formula  symmetry  case  method  atomic volume [Å^3/atom]  measured
MgZn5S3Se3  P3m1  -  HSE06  22.0  -
Cu₃AsS₄  P4̄3m  biaxial ε∥ = +0.8%, (001) plane  PBEsol+D3  17.6  unstrained Cu3AsS4 (Pmn21): volume 18.27 Å³/atom (diffraction)
FeAuF₆  R3̄  biaxial ε∥ = +1.6%, (101̄0) plane  PBEsol  15.1  -
YZrF₆  Fm3̄m  uniaxial strain ε = +0.5% along [110]  PET-OMAD-S (machine-learned potential)  19.5  -
HfCoNiSi3  R3m  at 8 GPa  r²SCAN-L  13.9  -
O  Cmcm  -  optB88-vdW  11.6  -
CsKTe  F4̄3m  -  r²SCAN+D3(BJ)  52.1  -
NaInS2  R3m  -  r2SCAN  21.3  NaInS2 (R-3m): volume 20.76 Å³/atom (diffraction)
MgHgSiGeP₄  I4̄  -  r2SCAN  21.6  -
NaBeSb  P6₃/mmc  -  PBEsol  22.7  volume 23.10 Å³/atom (diffraction)
Zr₂As₂TeSe  Imm2  -  r2SCAN  21.9  -
AgCuCdGeS4  I-4  -  PBEsol  20.7  -
TiIrHgAl  F4̄3m  -  PBEsol  15.8  -
GaAl₃P₂Bi₂  R3m  biaxial ε∥ = -1.5%, (0001) plane  r2SCAN  25.3  -
CsRbIn2Br6  Cm  -  PET-OMat-S+D3(BJ) (machine-learned potential)  41.7  -
GaCl₂I  P1̄  under 0.5 GPa  r²SCAN+D3(BJ)  30.6  -
BaCaCuGe  R3m  -  SOGGA11  36.8  -
GeSi₃  P3̄m1  -  PBEsol  20.6  -
Cs2AuCdI  P4/nmm  at 8 GPa  rMS-RPBEl  32.1  -
Ta₂MoZn  P4/mmm  -  PBEsol  16.0  -
B4PAsSb2  Amm2  -  PET-OMAD-S (machine-learned potential)  15.0  -
Lu₂PtPd  Fm3̄m  -  LDA  18.8  -
Sn5Ge4Si3  P3m1  -  r²SCAN+SOC  26.9  -
SbN9  R-3  -  r²SCAN+D3(BJ)  14.2  -
Cs2Pb2I3Cl2Br  Amm2  -  r²SCAN+SOC  42.8  -
Sr₂AuIn₃  Cm  -  HSE06  28.4  -
MnAl₂Si  P6₃/mmc  -  rMS-RPBEl  13.8  -
Mg4SSeTe2  Amm2  -  r²SCAN50  28.0  -
In₄AlAs₅  I4̄m2  -  PBEsol  27.1  -
C15 LaCo₂  -  -  PBEsol  15.1  -
Cu₅Sb  C2/m  -  PBEsol  13.1  -
2H-elemental silver  -  -  HSE06  17.8  volume 17.81 Å³/atom (diffraction)